DFT results

MgSnO2 (space group I4mm) by DFT-LDA -> E_form -2.11 eV atom⁻¹
Cd3ZnS2Se2 (space group P3m1) by MACE-MPA-0 (machine-learned potential) -> E_form -0.63 eV atom⁻¹
TeO2 (space group P43212) by SevenNet-l3i5 (machine-learned potential) -> E_form -1.02 eV atom⁻¹ [experiment: formation enthalpy = -322.7 kJ/mol]
YSbTeSe (space group R3m) by GGA-PBEsol -> E_form -0.67 eV atom⁻¹